{"formula": "ZrWS4", "sg": "P-6m2, #187", "xc": "DFT (PBE)", "computed band gap [eV]": 0.00}
{"formula": "AgTaO3", "sg": "R3c", "xc": "DFT (PBEsol)", "formation energy [eV per atom]": -2.03}
{"formula": "SnSb", "sg": "P4/mmm, #123", "case": "uniaxial [110] strain of +1.5%", "xc": "DFT (PBE)", "computed band gap [eV]": 0.00, "experiment": "unstrained SnSb (alloy, R-3m): band gap 0 eV (metallic, no gap)"}
{"formula": "RuNbO4", "sg": "I-4m2", "xc": "DFT (PBEsol)", "volume [Å³ per atom]": 11.7}
{"formula": "Ti3GaN4", "sg": "P3m1, #156", "xc": "SevenNet-l3i5 (machine-learned potential)", "formation energy [eV per atom]": -1.17}
{"formula": "Ti2N2O", "sg": "Cc, #9", "case": "-1.2% (001) biaxial strain", "xc": "PET-OMat-S (machine-learned potential)", "volume [Å³ per atom]": 10.5}
{"formula": "YAg2ScH8", "sg": "I-4, #82", "xc": "DFT-LDA", "remark": "doubtful: it includes the strain energy of another functional's geometry", "formation energy [eV per atom]": -0.36}
{"formula": "Sb3Al2N2P3", "sg": "R3m, #160", "case": "2.5 GPa", "xc": "DFT (PBE)", "density of states within about 0.2 eV of the Fermi level [states/eV per atom]": 0.284}
{"formula": "MoGeSi", "sg": "P4mm, #99", "xc": "MACE-MPA-0 (machine-learned potential)", "formation energy [eV per atom]": -0.31}
{"formula": "IrAg", "sg": "P-6m2, #187", "xc": "SCAN", "formation energy [eV per atom]": 0.43}
{"formula": "KBSi2O6", "sg": "P2_12_12_1, #19", "case": "3 GPa", "xc": "r2SCAN meta-GGA", "computed smallest direct gap [eV]": 6.505}
{"formula": "CoMo", "sg": "Pm-3m, #221", "xc": "DFT (PBE)", "net magnetic moment [μB per atom]": 0.98}
{"formula": "Ti4SSeTe6", "sg": "Pm, #6", "xc": "r²SCAN+rVV10", "density of states within about 0.4 eV of the Fermi level [states/eV per atom]": 0.436}
{"formula": "Mo4S5Se3", "sg": "Pm, #6", "case": "Pm configuration, 25% heteroatomic pairs", "xc": "PBE+D3(BJ)", "energy relative to the Pm order with 50% unlike pairs [meV/atom]": 4.168}
{"formula": "GaBO2S", "sg": "Ima2, #46", "case": "+3.6% [010]/[001] shear strain", "xc": "PET-MAD-S 1.6 (machine-learned potential)", "energy relative to the unstrained cell [meV/atom]": 1.408, "shear stress [GPa]": 0.911}
{"formula": "Cs2AuAlI6", "sg": "P4/mmm, #123", "xc": "MACE-MPA-0 (machine-learned potential)", "volume [Å³ per atom]": 41.6}
{"formula": "CuInO2", "sg": "P4mm, #99", "xc": "DFT (PBE)", "volume [Å³ per atom]": 13.1, "experiment": "CuInO2 (R-3m): volume 13.60 Å³/atom (diffraction)"}
{"formula": "WMoN3F3", "sg": "Cm", "case": "+2.4% biaxial strain in the (100) plane", "xc": "DFT (PBEsol)", "density of states within about 0.2 eV of the Fermi level [states/eV per atom]": 0.390, "energy relative to the unstrained cell [meV/atom]": 12.45, "mean in-plane stress, positive in tension [GPa]": 5.494}
{"formula": "Ga3Al2Sb2As3", "sg": "R3m, #160", "xc": "MACE-MPA-0 (machine-learned potential)", "elastic constant C44 [GPa]": 23.64, "Poisson's ratio (Hill average)": 0.296, "Vickers hardness (empirical estimate) [GPa]": 3.901, "longitudinal speed of sound in a polycrystal [km/s]": 4.390, "transverse speed of sound in a polycrystal [km/s]": 2.361, "elastic Debye temperature [K]": 264.2}
{"formula": "PbCd3S4", "sg": "R3m", "xc": "DFT (PBE)", "density [g/cm³]": 4.928, "mean distance to the nearest neighbour [Å]": 2.604, "lattice constant a [Å]": 4.234, "lattice constant c [Å]": 43.79, "mean distance from the S site to its first shell of neighbours [Å]": 2.623}
{"formula": "KLiSe2", "sg": "P63/mmc", "xc": "DFT (PBEsol)", "density [g/cm³]": 3.144, "mean distance to the nearest neighbour [Å]": 2.709, "lattice constant a [Å]": 4.494, "lattice constant c [Å]": 12.32, "mean distance from the Se site to its first shell of neighbours [Å]": 2.387}
{"formula": "L12 CuNi3", "case": "8 GPa", "xc": "r2SCAN meta-GGA", "remark": "doubtful", "density of states within about 0.2 eV of the Fermi level [states/eV per atom]": 0.859, "spin polarisation near the Fermi level [%]": -63.54}
{"formula": "TaSnS4", "case": "2D slab", "xc": "DFT (PBEsol)", "mean distance to the nearest neighbour [Å]": 2.478, "height between the outermost atoms [Å]": 2.880, "lattice constant a [Å]": 3.497, "lattice constant b [Å]": 6.437, "mean distance from the Ta site to its 6 nearest neighbours [Å]": 2.463}
{"formula": "Sr2TiZrO6", "sg": "P4/mmm, #123", "xc": "SevenNet-l3i5 (machine-learned potential)", "volume [Å³ per atom]": 13.6}